Computed values

We ran r2SCAN on Ni5Cu2 (space group C2/m) (remark: doubtful) and found that its mean atomic volume is 10.8 Å^3/atom. We ran PBEsol on NbV2 (space group P6_3/mmc) and found that its mean atomic volume is 14.7 Å^3/atom. When rubidium iodate (RbIO3) (space group Pmn2_1) is calculated with PBEsol, the mean atomic volume is 18.0 Å^3/atom. In the lab, RbIO3 (Pm-3m) shows a volume of 18.47 Å³/atom (diffraction). We ran r2SCAN on Y2NiSi2 (space group C2/m) and found that its mean atomic volume is 18.9 Å^3/atom. We ran SG4 on TiRuSi (space group P-62m) and found that its mean atomic volume is 14.0 Å^3/atom. In the lab, TiRuSi (Ima2) shows a volume of 14.16 Å³/atom (diffraction). When BaRuRhP2 (space group I-4m2) is calculated with PBEsol, the mean atomic volume is 19.3 Å^3/atom. We ran PET-OMAD-S (machine-learned potential) on Ta2VMo3 (space group R-3m) and found that its mean atomic volume is 16.1 Å^3/atom. When Ta2TiNb12 (space group I4/m) is calculated with HSE03, the mean atomic volume is 17.8 Å^3/atom. We ran HISS on V12Al3Sn (space group Fm-3) and found that its mean atomic volume is 13.8 Å^3/atom. We ran r2SCAN on Cs2PbO2 (space group P-1) and found that its mean atomic volume is 28.9 Å^3/atom. We ran PBEsol on Sr8Ca (space group I4/mmm) and found that its mean atomic volume is 50.5 Å^3/atom. When In2Al3PAs4 (space group Cm) is calculated with HSE06, the mean atomic volume is 24.4 Å^3/atom.